- ordered Zr₀.₂₅Hf₀.₇₅Se₂ (R-3m, No. 166): rev-vdW-DF2 formation energy -1.3 eV/atom
- C2H3AgClN (P21/m), at 1.5 GPa: rev-vdW-DF2 theoretical band gap 3.0 eV
- MgHfPtZn (P4₂/mmc, No. 131), +2.4% equibiaxial strain in (001): HSE theoretical band gap 0.0 eV
- Sc₄SbTe₄ (C2/m, No. 12), +2% [001] uniaxial strain: HSE density of states within about 0.2 eV of the Fermi level 0.260 states/eV per atom, energy relative to the unstrained cell 2.090 meV/atom, uniaxial stress, positive in tension 1.188 GPa
- Zr₆FeCd₅ (Immm, No. 71), under 4 GPa: GGA-PBEsol volume 19 Å³/atom
- C₄H₄Cl₂ (P-1, No. 2), under 6 GPa: HSE06+D3 theoretical band gap 2.9 eV
- Zr2TiVS8 (P-3m1), at 4 GPa: BEEF-vdW volume 19 Å³/atom
- AgMnTe₂ (Cm, No. 8): GGA-PBEsol net magnetic moment 0.0 μB/atom
- NbVI₆ (P-31m, No. 162): DFT-LDA density of states within about 0.2 eV of the Fermi level 0.753 states/eV per atom, spin polarisation near the Fermi level 69.99 %, largest spin moment on one atom 1.877 μB
- V3Se4 (P-1), +2.25% uniaxial strain along [100], other dimensions held: MACE-MPA-0 (machine-learned potential) energy relative to the unstrained cell 3.499 meV/atom, uniaxial stress, positive in tension 2.631 GPa
- Ti₆Tl₂O (Fm-3m, No. 225): SevenNet-0 (machine-learned potential) shear modulus (Hill average) 29.67 GPa, Young's modulus (Hill average) 83.08 GPa, elastic constant C11 158.3 GPa, elastic constant C12 128.9 GPa, elastic constant C44 47.34 GPa, Poisson's ratio (Hill average) 0.400
- Ba₂RuMgN (P4/mmm, No. 123): SevenNet-0 (machine-learned potential) lowest optical phonon at the zone centre (negative if imaginary) -33.65 cm⁻¹
- nitrogen (N) (P4₂/mnm, No. 136), under 1 GPa: HSE06+BSE binding energy of the lowest direct exciton 5.316 eV, energy of the lowest bright exciton 7.603 eV, refractive index at 589 nm with excitons 1.445; vs experimental value: N2 (solid) at ambient pressure: refractive index = 1.22 (at 488 nm, 60 K)
- Cu₃AsTe₄ (I-42m, No. 121), at the lattice parameters of Cu₃SbTe₄: GGA-PBEsol density of states within about 0.2 eV of the Fermi level 0.433 states/eV per atom
- indium vanadate (InVO₄) (I4₁/a, No. 88), shear strain of +4.5% between the [100] and [001] directions: r²SCAN (remark: doubtful) hole mass (harmonic mean over directions) 1.894 m_e
- M-YTaO4 (C2/c): HSE06@PBE theoretical smallest direct gap 6.048 eV; vs experimental value: optical gap = 5.0 eV (single crystal, absorption edge from Tauc plots of polarized transmittance)
- FeCl3, sheet: HSEsol (remark: not the ground state) net magnetic moment 1.2 μB/atom
- NaAg₂VS₃Se (Cm, No. 8): GGA-PBEsol (remark: doubtful) mean electronic relative permittivity 4.461, long-wavelength refractive index (mean over directions) 2.112
- WGeO4 (Pnna), +2% biaxial strain in the (001) plane, other dimensions held: HSE theoretical smallest direct gap 2.259 eV
- CsSnH (P2₁/m, No. 11): r²SCAN transverse speed of sound in a polycrystal 1.141 km/s, elastic Debye temperature 117.1 K
- ordered Hg₀.₆Zn₀.₄Se (Cm, No. 8): r²SCAN formation energy -0.5 eV/atom
- Rh2Ga2Sn (P-3m1): HISS lowest optical phonon at the zone centre (negative if imaginary) 103.3 cm⁻¹
- TiVO4 (Pmc21): GGA-PBEsol longest distance from V to its first shell of neighbours 1.934 Å
- Au2In2Bi (P-3m1): GGA-PBEsol formation energy -0.1 eV/atom